PBE run on cubic KLaSn₂O₆ (Fm-3m, no. 225) (remark: without LO-TO splitting) finished: highest zone-center phonon = 785 cm⁻¹
PBE+D3(BJ) run on PbCd2I6 (R3m) finished: volume = 37 Å³ per atom
r²SCAN run on MnCr4O7 (Cc) finished: largest spin moment on one atom = 4.370 μB
r²SCAN run on NiAs-type CrTe, biaxially strained by -2% in the (0001) plane finished: density of states within about 0.2 eV of the Fermi level = 0.446 states/eV per atom, mean Fermi velocity = 4.177 10⁵ m/s, spin polarisation near the Fermi level = 38.75 %, largest spin moment on one atom = 3.753 μB; vs lab value: unstrained CrTe (NiAs type, P63/mmc): ordered moment = 2.45 μB (for Cr)
PBEsol run on ReO3-type TiF₃ finished: magnetic moment = 0.2 μB per atom
PBEsol run on monoclinic InGaO₃, biaxially strained by +1.5% in the (010) plane finished: volume = 13 Å³ per atom; vs lab value: unstrained InGaO3 (P63/mmc): volume = 11.42 Å³/atom (diffraction)
PBE run on trigonal Li₂MnF₆ (P-31c, no. 163), +4.5% strain along [0001], no Poisson relaxation finished: largest spin moment on one atom = 2.722 μB, energy relative to the unstrained cell = 2.521 meV/atom, uniaxial stress, positive in tension = 2.405 GPa
optB88-vdW run on trigonal Se, +2% uniaxial deformation along [0001] finished: volume = 26 Å³ per atom; vs lab value: unstrained Se (P3121): volume = 27.26 Å³/atom (diffraction)
optB88-vdW run on tetragonal ordered Sc₀.₅In₀.₅N (P4/mmm, no. 123), -0.75% uniaxial deformation along [001] (remark: doubtful: the gap is so narrow that the bands may be inverted) finished: hole mass (harmonic mean over directions) = 0.600 m_e
PET-OMat-S (machine-learned potential) run on trigonal FeCuSbAs (P3m1, no. 156) finished: lowest optical phonon at the zone centre (negative if imaginary) = 103.5 cm⁻¹
PBEsol run on rhombohedral Al₂NP (R3m, no. 160), -2% uniaxial deformation along [1-100] finished: energy relative to the unstrained cell = 2.300 meV/atom, uniaxial stress, positive in tension = -2.788 GPa
PET-OMat-S (machine-learned potential) run on hcp Ru (P63/mmc), +0.5% biaxial strain in the (0001) plane finished: energy relative to the unstrained cell = 1.360 meV/atom, mean in-plane stress, positive in tension = 3.124 GPa